K<sub>2</sub>BaSrAs<sub>2</sub> [P-6m2, no. 187], start: r²SCAN / G0W0 from r2SCAN / smallest direct energy gap from single-shot GW with r²SCAN orbitals and eigenvalues: 1.51 eV / E<sub>g</sub>,dir − E<sub>g</sub> (G0W0 on r2SCAN): 0.00 eV
Pd<sub>3</sub>Zn<sub>2</sub>Al [P4/mmm, no. 123] / r²SCAN / G: 37 GPa / modulus of elasticity: 103 GPa
SrAl<sub>2</sub>O(BO<sub>3</sub>)<sub>2</sub> [R-3c, no. 167] / HSE06 / enthalpy of formation: -3.0 eV atom⁻¹
SiF<sub>3</sub> [C2/m, no. 12] / HSE06 / computed bandgap: 8.0 eV
copper(II) phosphate (Cu<sub>3</sub>(PO<sub>4</sub>)<sub>2</sub>) [P-1, no. 2] / r²SCAN / enthalpy of formation: -1.7 eV atom⁻¹; vs lab value: formation enthalpy -1.779 eV/atom (298 K)
RbLi2YF6 [P21, no. 4] / r²SCAN / crystal density: 3.96 g/cm3 / cohesive energy (E<sub>coh</sub>): 4.93 eV atom⁻¹
Ca<sub>4</sub>FeO<sub>5</sub> [C2, no. 5] / r2SCAN+U / magnetization M: 0.0 μ_B/atom
PdGa2S4 [Imma] / r2SCAN+rVV10 / magnetization M: 0.0 μ_B/atom
CaMnO3 [R-3c] / r²SCAN / enthalpy of formation: -2.6 eV atom⁻¹; vs lab value: CaMnO3 (Pnma): formation enthalpy -2.566 eV/atom (powder)
LaOsPtP<sub>2</sub> [P4/nmm, no. 129] / r²SCAN / computed bandgap: 0.0 eV
CrBe<sub>4</sub>Al [P3m1, no. 156] / PBEsol / magnetization M: 0.2 μ_B/atom
Sr3B4O6F6 [C2] / HSE06 / computed bandgap: 7.9 eV
PbHSI [C2/m, no. 12] / optB86b-vdW / enthalpy of formation: -0.4 eV atom⁻¹
K<sub>2</sub>Co(SeO<sub>3</sub>)<sub>2</sub> [C2/m, no. 12] / r2SCAN+U / enthalpy of formation: -1.3 eV atom⁻¹
TiNiAs [Pnma, no. 62] / PBEsol / cell volume per atom: 13 Å^3/atom
MgIrF<sub>7</sub> [Imma, no. 74] / r²SCAN / enthalpy of formation: -2.4 eV atom⁻¹